Simulation summary

Crystal, Space group, Case, Method, Remark, Result, measured
indium niobium fluoride (InNbF6), No. 148, -, r²SCAN+rVV10, -, cell volume per atom 15.4 Å3/atom, -
NbOCl2, No. 5, -, "an independent-particle absorption spectrum (r²SCAN, shifted to HSE06's gap)", -, IPA optical dielectric constant 5.19; IPA birefringence Δn(0) in the static limit 0.496; static refractive index in the independent-particle approximation 2.28; calculated optical absorption edge minus bandgap 0.20 eV, -
LaCoBeP2, I-4m2, -, r²SCAN, -, cell volume per atom 15.7 Å3/atom, -
trigonal Cs3Sb2Cl9, No. 164, -, HSE06, -, calculated E_gap 2.89 eV, "optical gap = 2.86 eV (295 K, UV-vis absorption)"
LaCu3Ga2, Cmmm, -, "phonons alone in r²SCAN, at 300 K", -, "electron λ_mfp (300 K, r2SCAN) 7.9 nm", -
MoPt2-type VPt2, Immm, -, r²SCAN, -, formation energy from the elements -0.60 eV/atom, formation enthalpy = -111.6 kJ/mol (direct synthesis calorimetry at 1473 K)
TlAu(CN)4, No. 12, "gap: HSE06, wavelength: 589, thickness: 500", "r²SCAN with independent particles and HSE06's gap, where absorption reaches 1 per μm", "by direct transitions alone, 0.21 eV above the indirect gap", optical absorption edge taken at α = 1 μm⁻¹ 5.27 eV, -
Rb2Zn3Te4, Ibam, -, HSE06, -, cell volume per atom 34.0 Å3/atom, -
PtTe, R-3m, -, PBEsol, -, 300 K nanowire resistivity for a square cross section 8 nm on a side 22.1 uOhm cm, -
NaCl-type CsBr, -, -, r²SCAN+rVV10, -, formation energy from the elements -2.02 eV/atom, CsBr (Pm-3m): formation enthalpy = -405.8 kJ/mol (298 K)
calcium tin antimonide (CaSnSb2), No. 123, "wavelength: 633, thickness: 10", PBEsol, -, lowest of the three principal plasma energies 5.03 eV; reflectance R at λ = 633 nm 71 %; quasi-static Q_LSPR (−ε1/ε2) at 633 nm 1.13; perceptual lightness L* 85; color coordinate a* 2; colour coordinate b* 6, -
cesium chromium telluride (CsCrTe2), No. 166, -, r²SCAN, -, magnetic moment per atom 0.00 Bohr magnetons per atom, -